Simulation summary

Formula	Space group	System	Functional	Remark	CBM effective mass [m_0]	experiment
NaNCO	R3m	+1% biaxial strain in the (0001) plane	r2SCAN	-	0.63	-
rock-salt NaBr	Fm-3m	at 4 GPa	PBE	-	0.30	-
ZnMgSe₂	R-3m, No. 166	-	PBEsol	doubtful: the gap is so narrow that the bands may be inverted	0.22	-
NaLi3I4	Pm-3m	-	PBE	-	0.29	-
RbLaS2	R-3m	-	PBEsol	-	0.64	-
anatase titanium(IV) oxide	-	at 2.5 GPa	r2SCAN	-	0.61	TiO2 (anatase, I41/amd) at ambient pressure: electron mass 1 m_e (smallest effective mass, slightly oxygen-deficient)
rocksalt calcium monoselenide	Fm-3m, No. 225	-	revPBE+D3(BJ)	-	0.36	-
magnesium carbodiimide	R-3m, No. 166	-	PBEsol	-	0.94	-
B1 calcium monosulfide	-	-	LDA	-	0.38	-
InScN₂	R3m, No. 160	-	rSCAN	-	0.22	-
TlNaO₂	R-3m, No. 166	-	WC	-	0.23	-
lanthanum oxide chloride	P4/nmm, No. 129	-	r2SCAN+D4	-	0.75	-
CsICl2	R-3m	-	r2SCAN	-	1.06	-
w-aluminium nitride	-	+2% biaxial strain in the (0001) plane, other dimensions held	PBE+D3(BJ)	-	0.29	-
zinc-blende CdSe	F-43m	+1% biaxial strain in the (001) plane, other dimensions held	RPBE	-	0.06	CdSe (F-43m): electron mass 0.119 m_e (film, doped, 10.5 nm, 4.2 K, cyclotron resonance)
GaYN₂	P-4m2, No. 115	-	PBE	-	0.22	-
wurtzite MgS	P63mc	-	SCAN	-	0.28	-
KO3Br	R3m	-	PBEsol	-	0.65	-
InBPSb	R3m, No. 160	-1.5% biaxial strain in the (0001) plane	r2SCAN+rVV10	-	0.30	-
Rb₃CsH₄	Pm-3m, No. 221	-	r2SCAN	-	0.49	-
antifluorite Li2Se	Fm-3m	+1.6% uniaxial strain along [001]	r2SCAN	-	0.38	-
3C-gallium monophosphide	-	+2.4% biaxial strain in the (001) plane, other dimensions held	PBE+D3(BJ)	doubtful	0.10	GaP (F-43m): electron mass 0.25 m_e (n-type, cyclotron mass, B along [100], pulsed-field cyclotron resonance)
lithium zirconium nitride	P-3m1, No. 164	+1.6% biaxial strain in the (0001) plane, other dimensions held	r2SCAN	-	0.85	-
rutile tin(IV) oxide	-	+1.5% biaxial strain in the (001) plane	PBE	-	0.18	unstrained SnO2 (P42/mnm): electron mass 0.3 m_e (density-of-states)
Al₂BeC₂	P-3m1, No. 164	-	TPSS	-	0.37	-
ScIn₂N₃	P-3m1, No. 164	-	PBE	-	0.15	-
Ca₂AsBr	R-3m, No. 166	-	LDA	-	0.40	-
Sc2GaN3	I4/mmm	-	PBEsol	-	0.23	-
AlBAs₂	P-4m2, No. 115	+2% biaxial strain in the (001) plane	PBEsol	-	0.55	-
calcite-type scandium orthoborate	-	-	PBEsol	-	1.42	-
calcite LuBO3	R-3c	-	r2SCAN	-	0.47	-
Al₂GaScN₄	P-42m, No. 111	-	PBE	-	0.29	-